HfCl₄ in P2/c (+2% uniaxial strain along [100], other dimensions held) was studied in LDA, where its calculated energy band gap equals 3.5 eV. 2H-CrSe₂ (-1% biaxial strain in the (0001) plane) was studied in r2SCAN+rVV10, where its calculated energy band gap equals 0.7 eV. As measured, CrSe2 (1H (trigonal prismatic) monolayer, P63/mmc) has a band gap of 0.75 eV (monolayer, film, nanostructure, scanning tunneling spectroscopy).